First-principles data

| crystal | space group | system | method | result | lab value |
|---|---|---|---|---|---|
| MgCrV(PO$_4$)$_2$F$_2$ | P$\bar{1}$ | - | r2SCAN+U | elastic constant C$_{24}$ 6.1 GPa; elastic constant C$_{25}$ -24.4 GPa; elastic constant C$_{26}$ -22.9 GPa; elastic constant C$_{34}$ 1.3 GPa; elastic constant C$_{35}$ -0.8 GPa; elastic constant C$_{36}$ -4.3 GPa | - |
| Y2Ni16Al | R3m | - | r²SCAN | shortest Ni–Al distance 2.30 Å; shortest Ni–Ni distance 2.35 Å; shortest Y–Ni distance 2.88 Å | - |
| NpPtPH | P3m1 | recoil-free γ-ray resonance absorption by neptunium-237 | r²SCAN | isomer shift (IS) at the Np site relative to NpAl$_2$ 24 mm/s | - |
| Pd5PtSb2 | Pbam | - | r²SCAN | DOS at E$_F$ with SOC 0.79 per eV per atom | - |
| YPd$_3$Au$_3$ | R$\bar{3}$ | - | r²SCAN | DOS at E$_F$ with SOC 0.41 per eV per atom | - |
| Ca$_4$Pd$_2$Al$_3$ | C2/m | - | r²SCAN | shortest Pd–Al distance 2.57 Å; shortest Ca–Pd distance 2.95 Å | - |
| C$_{36}$H$_{30}$N$_4$ | P$\bar{1}$ | - | r2SCAN+rVV10 | atomic volume 9 Å^3/atom | volume 10.29 Å³/atom (296 K, diffraction) |
| ZrIr$_5$P | P4/mmm | - | r²SCAN | absorptive part of the interband relative permittivity at 3 eV 24; absorptive part of the interband relative permittivity at 5 eV 13 | - |
| RbEu$_3$F$_{10}$ | Fm$\bar{3}$m | - | r²SCAN | net magnetic moment μ 1.3 μ_B/atom | - |
| Sr$_2$CaMoO$_6$ | Pmmn | - | r²SCAN | m*$_{DOS}$ (electrons) 2.4 m₀; conduction band effective density of states N$_c$ at 300 K 9.6e+19 cm⁻³; energy of the next conduction band above the lowest one 0.00 eV; effective mass of holes 1.8 m₀; density-of-states mass m$_d$* for holes 3.0 m₀; effective valence band density of states (300 K) 1.3e+20 cm⁻³ | - |
| PbThTe$_3$ | P2$_1$/m | - | r2SCAN+rVV10 | hull distance 19 meV atom⁻¹; crystal binding energy relative to isolated atoms 4.42 eV atom⁻¹; density 7.92 g cm⁻³; formation energy per atom including spin-orbit coupling -0.992 eV atom⁻¹ | - |
| Ca2Au7Zn | P-4m2 | - | r²SCAN | ⟨V$_{Bader}$⟩(Ca) 13.8 Å^3; ⟨V$_{Bader}$⟩(Au) 23.8 Å^3; ⟨V$_{Bader}$⟩(Zn) 13.9 Å^3 | - |
| Tb$_5$Au$_2$Sb | I4/mcm | - | r²SCAN | shortest Tb–Au distance 3.00 Å; shortest Tb–Sb distance 3.25 Å | - |
| Na$_2$MgRhO$_4$ | P2/m | - | r²SCAN | E$_f$ -1.8 eV atom⁻¹ | - |
| C$_8$H$_8$ClNO | Cc | - | r2SCAN+rVV10 shifted to the HSE06 gap | n (λ = 589 nm, E at 37° to c) 1.67; n (E ∥ b, λ = 589 nm) 1.81; n(589 nm) at 45° from the a axis 1.92 | - |
| NbVO$_4$ | C2 | - | r2SCAN+U | calculated a$_V$ (lowest direct gap) 1.16 eV; log-log slope of magnetic moment versus volume 0.22; bulk modulus B 165 GPa | - |